{"formula": "L12 VIr3", "xc": "SevenNet-l3i5 (machine-learned potential)", "volume per atom [Å3/atom]": 14.2, "measured": "volume 13.83 Å³/atom (diffraction)"}
{"formula": "ordered Mg0.25Cd0.75Te", "sg": "No. 156", "case": "+2% uniaxial deformation along [1-100]", "xc": "MACE-MPA-0 (machine-learned potential)", "volume per atom [Å3/atom]": 36.6}